First-principles data

formula & observed & functional & volume [Å³ per atom] \\
\hline
costibite CoSbS & volume 17.15 Å³/atom (diffraction) & PET-OMat-S (machine-learned potential) & 17 \\